[DFT (r2SCAN)] Sn5Ge7 (space group C2), +3% biaxial strain in the (010) plane, other dimensions held (remark: doubtful: the gap is so narrow that the bands may be crossed or inverted): theoretical bandgap = 0.02 eV
[DFT-PBE] SnHfGeSi₃N₈ (space group Pm): V/N = 12.9 Å3/atom
[DFT-PBE] scandium tantalum niobium oxide (Sc₂TaNbO₈) (space group C2), constrained to the Y₂TaNbO₈ lattice: harmonic mean of the directional hole effective masses = 1.722 m₀
[DFT-PBEsol] Li₃Zn intermetallic (space group I4/mmm) (remark: without LO-TO splitting): highest-frequency Γ mode without LO–TO splitting = 402 cm^-1
[MACE-MPA-0 (machine-learned potential)] AlIn₂P₂As (space group P3m1): stiffness matrix element C44 = 23.63 GPa, ν (Hill average) = 0.319, Vickers hardness (empirical model) = 4.220 GPa, longitudinal wave speed c_L in a polycrystal = 4.962 km s⁻¹, isotropic aggregate V_S = 2.556 km s⁻¹, θ_D from the mean sound velocity = 289.6 K
[DFT-PBE] Ga5AlN6 (space group Cm): harmonic mean of the directional hole effective masses = 0.453 m₀
[GW (G₀W₀@PBE)] cubic perovskite PTO: theoretical bandgap = 2.83 eV
[DFT-PBE] scandium indium gallium nitride (ScIn₂GaN₄) (space group Cmmm), +2.4% biaxial strain parallel to (001): total energy per atom referenced to zero strain = 10.03 meV atom⁻¹, half-trace of the in-plane stress tensor (compression negative) = 5.291 GPa
[DFT (r2SCAN)] magnesium zinc selenide (MgZnSe₂) (space group P3m1): stiffness matrix element C13 = 35.95 GPa, stiffness matrix element C33 = 101.0 GPa, stiffness matrix element C44 = 17.73 GPa, ν (Hill average) = 0.330, longitudinal wave speed c_L in a polycrystal = 4.496 km s⁻¹, isotropic aggregate V_S = 2.264 km s⁻¹
[PBE+U] Sr2ScVO5 (space group Ima2): V/N = 14.9 Å3/atom
[DFT-PBE] Cu₂ZnSnS₄ (CZTS) (space group I4̄): V/N = 20.7 Å3/atom; vs lab value: volume 20.02 Å³/atom (293 K, diffraction)
[DFT-PBE] Cd₃Mg₂SeTe₄ (space group Cm): V/N = 34.0 Å3/atom
[DFT-PBEsol] hafnium vanadium tungsten silicide (Hf₂VWSi₄) (space group Pmmm): DOS near E_F (about ±0.2 eV) = 0.723 states/eV per atom
[PET-MAD-S 1.6 (machine-learned potential)] indium gallium sulfide (In₃GaS₄) (space group Cmmm): softest optical mode frequency at q = 0 (negative if unstable) = -145.5 cm^-1
[WC] bismuth aluminum oxide (BiAlO₃) (space group P4mm): ΔE_f = -2.15 eV per atom
[DFT-PBE] Hf₂NiGa₈ intermetallic (space group P4/mmm): max. atomic spin moment m_s = 0.000 μB
[SevenNet-l3i5 (machine-learned potential)] EuRhPdAl₉ intermetallic (space group P6̄m2) (remark: without LO-TO splitting): highest-frequency Γ mode without LO–TO splitting = 452 cm^-1
[DFT (r2SCAN)] EuGe2-type calcium disilicide (remark: without LO-TO splitting): highest-frequency Γ mode without LO–TO splitting = 438 cm^-1; vs lab value: CaSi2 (layered Zintl phase, R-3m): highest zone-centre phonon 415 cm⁻¹ (powder, Raman spectroscopy)
[HSE03] Hf₃GeO₈ (space group P4̄m2), at 12 GPa: theoretical bandgap = 2.46 eV
[mBJ] Al₂B₂N₃As (space group Pmm2), at 2 GPa: theoretical smallest direct gap = 1.701 eV
[DFT-PBEsol] C40 molybdenum disilicide, +0.8% [11̄00] uniaxial strain: mean transverse normal strain = -0.148 %
[DFT (r2SCAN)] FeGa2 (space group P4/mmm) (remark: doubtful: it includes the strain energy of another functional's geometry): ΔE_f = -0.09 eV per atom
[DFT-PBE] 1T-titanium diselenide (space group P3̄m1), at 2 GPa: DOS near E_F (about ±0.2 eV) = 0.309 states/eV per atom, mean carrier speed at the Fermi energy = 4.490 10⁵ m/s
[DFT-PBEsol] FeB-type manganese monoboride, +4.5% biaxial strain parallel to (001): DOS near E_F (about ±0.2 eV) = 0.513 states/eV per atom, near-E_F spin polarization = 24.02 %, max. atomic spin moment m_s = 1.927 μB, half-trace of the in-plane stress tensor (compression negative) = 22.24 GPa